Computed values

- Au2 Na1 Rb3 Sb2 (space group Pm, No. 6): DFT-PBEsol average distance from the Rb site to its first coordination shell 3.879 Å
- Br1 F3 Pd1 Tl2 (space group Amm2, No. 38): DFT-HSE06 calculated Eg 2.91 eV
- Li14 Mn2 O9 (space group P-3, No. 147), (0001) biaxial strain, ε∥ = +3%, ε⊥ = 0: SCAN+rVV10 magnetic moment per atom 0.40 Bohr magnetons per atom
- C1 Cd1 Hf1 Zr1 (space group Amm2, No. 38), [100], [010] shear strain component = +2.25%: DFT-PBEsol average DOS within approximately ±0.2 eV of the Fermi level 0.376 states/eV per atom, strain energy 2.541 meV per atom, shearing stress (τ) 2.177 GPa
- Al1 Cu3 Ga2 Te6 (space group P31m, No. 157): BEEF-vdW average DOS within approximately ±0.4 eV of the Fermi level 0.255 states/eV per atom
- rutile GeO2 (space group P42/mnm): DFT-PBEsol orientationally averaged effective hole mass (harmonic average) 1.267 m_e
- Ag2MgSiO4 (space group I-4), at 4 GPa: DFT-HSE06 calculated Eg 2.38 eV
- Ag2 Cu2 Eu1 Ge4 Sr1 (space group C222, No. 21): DFT-PBEsol lattice constant a 6.046 Å, b 10.46 Å, c 6.019 Å, mass density 7.620 g/cm³, mean nearest-neighbour distance 2.654 Å
- Fe9 Se8 (space group Fm-3m, No. 225): DFT-r2SCAN (remark: doubtful: it includes the strain energy of another functional's geometry) formation energy per atom -0.16 eV/atom
- As1 Cr1 O1 Si1 (space group Pmmn, No. 59), AFM ↑↓↑↓: DFT (LDA) magnetic moment per atom 0.00 Bohr magnetons per atom
- YIr2GeP (space group I4mm): MACE-MPA-0 (machine-learned potential) formation energy per atom -0.89 eV/atom
- Sc4 Se1 Te3 (space group Cmmm, No. 65), Imma ordering, 42% unlike pairs: PET-MAD-S 1.6 (machine-learned potential) shear modulus (VRH average) 33.49 GPa, VRH-averaged elastic modulus E 86.39 GPa, highest Γ-point phonon frequency of the simulation cell 241.9 cm-1, ΔE relative to the Cmmm configuration 0.116 meV per atom, VRH Poisson's ratio 0.290, longitudinal sound speed in the polycrystalline material 4.526 km s⁻¹
- Mn3 Sn1 (space group P6₃/mmc, No. 194): DFT-PBEsol magnetic moment per atom 1.25 Bohr magnetons per atom
- As1 In2 P1 (space group P-4m2, No. 115): GFN1-xTB (tight binding) average volume per atom 27.2 Å3/atom
- Al1 As2 Cu2 Hf2 Si1 (space group P-4m2, No. 115): r2SCAN+SOC formation energy per atom -0.54 eV/atom
- L10 PtMn: DFT-HSE06 (remark: doubtful: the run may have ended in a false, metastable or unconverged electronic or spin state) average DOS within approximately ±0.4 eV of the Fermi level 0.245 states/eV per atom, maximum site-projected spin moment 4.410 μ_B [measured: ordered moment = 4.3 μB (powder, for Mn, 295 K, neutron diffraction)]
- Nb1 Zr1 (space group Pmm2, No. 25), using the TaNb cell parameters: DFT-r2SCAN incompressibility 174 GPa
- C3H6N8 (space group P-1): HISS calculated Eg 5.85 eV
- β-InSe (space group P63/mmc), started as P63/mmc: rVV10 average volume per atom 30.9 Å3/atom
- Co1 Ir1 Zr2 (space group R-3m, No. 166), [110], [001] shear strain component = +2.25%: DFT-r2SCAN average DOS within approximately ±0.4 eV of the Fermi level 0.494 states/eV per atom, maximum site-projected spin moment 1.602 μ_B
- Mg2 O3 V1 (space group Immm, No. 71): PBEsol+U magnetic moment per atom 0.00 Bohr magnetons per atom
- Cu1 In3 Sb2 Te2 (space group P-4m2, No. 115): DFT-PBEsol average volume per atom 32.1 Å3/atom
- Be2Si2P3Bi (space group C2): SCAN+rVV10 average volume per atom 18.6 Å3/atom
- epsilon-Ag₃Sn, [010], [001] shear strain component = +3%: PET-OMAD-S (machine-learned potential) strain energy 0.895 meV per atom, shearing stress (τ) 0.582 GPa
- RuTiTaO6 (space group P42nm): SCAN (remark: doubtful: the run may have ended in a false, metastable or unconverged electronic or spin state) average DOS within approximately ±0.4 eV of the Fermi level 0.423 states/eV per atom, spin polarization near EF -22.22 %, maximum site-projected spin moment 0.134 μ_B
- Ag3 La1 Sb2 (space group P-3m1, No. 164): B3LYP (remark: doubtful) calculated Eg (direct) 1.125 eV
- Ni3GeTe2 (space group P63/mmc): vdW-DF3-opt2 average volume per atom 18.0 Å3/atom
- Cd2 S2 Se1 Sn1 (space group I4mm, No. 107): DFT-PBEsol formation energy per atom -0.48 eV/atom
- Cd2 Se3 Te1 Zn2 (space group C2, No. 5), (001)-plane biaxial strain: +1%: DFT-PBEsol calculated Eg 0.64 eV
- Pb3 S1 Se1 Te1 (space group C2/m, No. 12): DFT (LDA) (remark: doubtful) conduction-band effective mass 0.12 m_e
- Te4 Ti3 (space group P6₃/m, No. 176): DFT (LDA) average volume per atom 24.7 Å3/atom
- CoPt3 (space group P4/nmm): PET-OMat-S (machine-learned potential) average volume per atom 14.5 Å3/atom [measured: CoPt3 (Pm-3m): volume = 14.06 Å³/atom (diffraction)]